{"compound": "Sn2GeSi3N8", "space_group": "Pm", "system": "ε_biax = -3% in the (010) plane, all other strains zero", "method": "DFT (LDA)", "electron effective mass [electron masses]": 0.37}
{"compound": "zincblende aluminium arsenide", "method": "GFN1-xTB (tight binding)", "volume [Å³ per atom]": 21.7, "experiment": "volume 22.67 Å³/atom (diffraction)"}
{"compound": "ZnGeN2 (zinc germanium dinitride)", "space_group": "R3m", "system": "uniaxially strained by -2% along [0001]", "method": "DFT-PBEsol", "lowest optical phonon at the zone centre (negative if imaginary) [cm⁻¹]": 119.1}
{"compound": "W3Mo", "space_group": "P2/m", "system": "(100) biaxial strain, ε = -0.8%", "method": "PET-OMAD-S (machine-learned potential)", "energy relative to the unstrained cell [meV/atom]": 2.809, "mean in-plane stress, positive in tension [GPa]": -3.601}
{"compound": "GaAlN2", "space_group": "R-3m", "system": "at 12 GPa", "method": "DFT-PBEsol", "volume [Å³ per atom]": 8.5}
{"compound": "W3MoSe4Te4", "space_group": "Cm", "system": "(100) biaxial strain, ε = +1.6%", "method": "PBE+D3(BJ)", "energy relative to the unstrained cell [meV/atom]": 6.042, "mean in-plane stress, positive in tension [GPa]": 2.848}
{"compound": "KCo2O3", "space_group": "R-3m", "method": "PBE+U", "lattice constant a [Å]": 5.723, "lattice constant c [Å]": 18.56}
{"compound": "4H-Ge", "space_group": "P63/mmc", "system": "-2% biaxial strain in the (0001) plane", "method": "GFN1-xTB (tight binding)", "energy relative to the unstrained cell [meV/atom]": 9.020, "mean in-plane stress, positive in tension [GPa]": -3.030}
{"compound": "KTaO3 (potassium metatantalate)", "space_group": "Pm-3m", "system": "uniaxially strained by -1.5% along [111]", "method": "DFT-PBE", "volume [Å³ per atom]": 13.0, "experiment": "unstrained KTaO3 (Pm-3m): volume 12.69 Å³/atom (298 K, diffraction)"}
{"compound": "Fe6PtCo", "space_group": "P4/mmm", "system": "(110) biaxial strain, ε = +1.5%", "method": "DFT-PBEsol", "volume [Å³ per atom]": 11.9}
{"compound": "Hf3Co4Ni2Si6", "space_group": "F222", "method": "SevenNet-0 (machine-learned potential)", "bulk modulus [GPa]": 175}
{"compound": "AlCu", "space_group": "P-6m2", "system": "uniaxially strained by -1% along [1-100]", "method": "DFT-PBEsol", "density of states within about 0.2 eV of the Fermi level [states/eV per atom]": 0.242, "mean Fermi velocity [10⁵ m/s]": 8.226, "energy relative to the unstrained cell [meV/atom]": 0.149, "uniaxial stress, positive in tension [GPa]": -0.799}
{"compound": "GaB3P4", "space_group": "P-43m", "method": "GFN1-xTB (tight binding)", "bulk modulus [GPa]": 124}
{"compound": "Ti2P4S", "space_group": "P-6m2", "method": "DFT-PBEsol", "density [g/cm³]": 2.831, "mean distance to the nearest neighbour [Å]": 2.335, "lattice constant a [Å]": 4.166, "lattice constant c [Å]": 9.822, "mean distance from the S site to its 3 nearest neighbours [Å]": 2.405}
{"compound": "NiZnTi2O6", "space_group": "R3", "method": "rigid-ion Morse (force field)", "bulk modulus [GPa]": 171}
{"compound": "Sc2InAlN4", "space_group": "R-3m", "system": "+2.4% biaxial strain in the (0001) plane, other dimensions held", "method": "DFT-PBE", "hole mass (harmonic mean over directions) [m_e]": 0.651}
{"compound": "NaLiFe2F6", "space_group": "Amm2", "system": "uniaxially strained by +1% along [100]", "method": "DFT-PBEsol", "longest distance from F to its first shell of neighbours [Å]": 2.262, "mean transverse strain [%]": -0.306}
{"compound": "CsCl-type CaTl", "system": "[001]–[110] shear strain: +1.12%", "method": "PBE+D3(BJ)", "remark": "without LO-TO splitting", "highest zone-center phonon [cm⁻¹]": 141}
{"compound": "BaSrTiSnO6", "space_group": "I-4", "method": "DFT-PBEsol", "theoretical band gap [eV]": 3.05}
{"compound": "CO2", "space_group": "P3221", "method": "PET-OMat-S (machine-learned potential)", "remark": "without LO-TO splitting", "highest zone-center phonon [cm⁻¹]": 1153, "experiment": "CO2 (alpha-CO2 (cubic), Pa-3): highest zone-centre phonon 2344 cm⁻¹ (film, 65 K, infrared transmission spectroscopy)"}
{"compound": "Mg2ZnO3", "space_group": "P-3m1", "method": "PET-OMAD-S (machine-learned potential)", "remark": "without LO-TO splitting", "highest zone-center phonon [cm⁻¹]": 608}
{"compound": "YPtSn2", "space_group": "P4/mmm", "method": "MACE-MPA-0 (machine-learned potential)", "bulk modulus [GPa]": 87}
{"compound": "WMoSe2Te2", "space_group": "P3m1", "system": "(0001) biaxial strain, ε = -0.5%", "method": "PBE+rVV10L", "electron effective mass [electron masses]": 0.44}
{"compound": "InAlSb2", "space_group": "P3m1", "system": "(0001) biaxial strain, ε = +0.5%", "method": "DFT-PBEsol", "strain normal to the (0001) plane [%]": -0.255}
{"compound": "HfTiS2Se2", "system": "two-dimensional structure, ε_biax = +0.8% in plane", "method": "HSE03", "electron affinity [eV]": 5.30}
{"compound": "Rb2Ni3S4", "space_group": "Fmmm", "system": "-2.25% uniaxial strain along [010], other dimensions held", "method": "DFT-PBEsol", "remark": "doubtful", "hole mass (harmonic mean over directions) [m_e]": 1.897}
{"compound": "HfZrSe4", "space_group": "P-4m2", "method": "PBE0+D3(BJ)-ATM", "theoretical band gap [eV]": 1.67}
{"compound": "zincblende gallium(III) antimonide", "space_group": "F-43m", "method": "DFT (LDA)", "volume [Å³ per atom]": 27.7}
{"compound": "α-aluminum(III) oxide", "system": "(0001) biaxial strain, ε = -1.2%", "method": "DFT-PBE", "remark": "without LO-TO splitting", "highest zone-center phonon [cm⁻¹]": 737, "experiment": "unstrained Al2O3 (corundum, R-3c): highest zone-centre phonon 751 cm⁻¹ (ceramic, Raman backscattering)"}
{"compound": "K2La2Zr3O10", "space_group": "I4/mmm", "method": "CHGNet 0.3.0 (machine-learned potential)", "lowest optical phonon at the zone centre (negative if imaginary) [cm⁻¹]": -105.2}
{"compound": "KLaTi2O6", "space_group": "Amm2", "method": "SevenNet-l3i5 (machine-learned potential)", "remark": "without LO-TO splitting", "highest zone-center phonon [cm⁻¹]": 715}
{"compound": "Ge2InSbTe5", "space_group": "P3m1", "system": "uniaxially strained by +1% along [11-20]", "method": "rev-vdW-DF2", "mean transverse strain [%]": -0.366}